DFT results

ordered Mg0.75Cd0.25 in Fm-3m; GGA-PBEsol; mean atomic volume 21 Å³/atom
ordered Ge0.5Si0.5C in P-6m2, at 3 gigapascals; rev-vdW-DF2; mean atomic volume 14 Å³/atom
Sr2Pd3In in R-3m; MS-B86bl; mean atomic volume 22 Å³/atom
GaAl2PAs2 in I-4m2, uniaxial strain ∥ [001]: +2%; vdW-DF3-opt1; mean atomic volume 22 Å³/atom
HfTi3S8 in R-3m; GGA-PBEsol; mean atomic volume 19 Å³/atom
Y2CN2O2 in P-3m1; r²SCAN; mean atomic volume 14 Å³/atom
Mg4RhNi in P4/mmm; SevenNet-l3i5 (machine-learned potential); mean atomic volume 17 Å³/atom
NaLuPo2 in R-3m, +1.6% uniaxial strain along [11-20]; GGA-PBEsol; mean atomic volume 32 Å³/atom
MgPt2In in Cmcm; WC; mean atomic volume 17 Å³/atom
CaCu2Se2 in C2/m; HSE; mean atomic volume 20 Å³/atom
W2InGaO8 in Imm2, at 3 GPa; GGA-PBEsol; mean atomic volume 11 Å³/atom
Ge2SSe in R-3m; AM05; mean atomic volume 21 Å³/atom
Ti2NbAl9 in P-3m1; r²SCAN; mean atomic volume 16 Å³/atom
Pb3SeTe2 in P-3m1; HSE; mean atomic volume 33 Å³/atom
Sr2Sn in Fm-3m, at 8 gigapascals; PET-MAD-S 1.6 (machine-learned potential); mean atomic volume 34 Å³/atom; vs experiment: Sr2Sn (Pnma) at ambient pressure: volume = 37.94 Å³/atom (diffraction)
Fe2AlB2 in Cmmm; HSE; mean atomic volume 9 Å³/atom; vs experiment: volume = 9.28 Å³/atom (diffraction)
Sc2MgS4 in R3m; LDA; mean atomic volume 22 Å³/atom; vs experiment: Sc2MgS4 (Fd-3m): volume = 21.43 Å³/atom (diffraction)
ordered Ga0.625Al0.375As in P3m1; GFN1-xTB (tight binding); mean atomic volume 23 Å³/atom
ZrIn2Ga in I4/mmm, at 0.5 GPa; r²SCAN-L; mean atomic volume 21 Å³/atom
RuAl2 in I4/mmm; HISS; mean atomic volume 13 Å³/atom
ordered Si0.5Ge0.5O2 in I4_1/a; r²SCAN+D3(BJ); mean atomic volume 11 Å³/atom
2H-germanium; GGA-PBEsol; mean atomic volume 23 Å³/atom; vs experiment: Ge (Fd-3m): volume = 22.64 Å³/atom (298 K, diffraction)
Pb4GeS3Se2 in I4mm; GGA-PBEsol; mean atomic volume 26 Å³/atom
LiO2Cl in Cmcm, at 3 GPa; rev-vdW-DF2; mean atomic volume 13 Å³/atom; vs experiment: LiO2Cl (P42/ncm) at ambient pressure: volume = 14.35 Å³/atom (293 K, diffraction)
TiCo4Ag3 in I4/mmm; r²SCAN (remark: doubtful); mean atomic volume 14 Å³/atom
PbSbO2Br in P2_1/m; SevenNet-0+D3(BJ) (machine-learned potential); mean atomic volume 22 Å³/atom
Zr2InN in P6_3/mmc, +1% equibiaxial strain in (11-20); PET-OMAD-S (machine-learned potential); mean atomic volume 17 Å³/atom
Y3Ru2Au in P4/mmm; HSE; mean atomic volume 21 Å³/atom
Cu6GaGe in P-6m2; r²SCAN-L; mean atomic volume 13 Å³/atom
Er3InN in Pm-3m; rMS-RPBEl; mean atomic volume 22 Å³/atom; vs experiment: volume = 21.25 Å³/atom (diffraction)
Cs5H3F2 in C2/m; r²SCAN; mean atomic volume 30 Å³/atom
NaLi2Zr3Rh3Sn3 in Imm2; MACE-MPA-0 (machine-learned potential); mean atomic volume 17 Å³/atom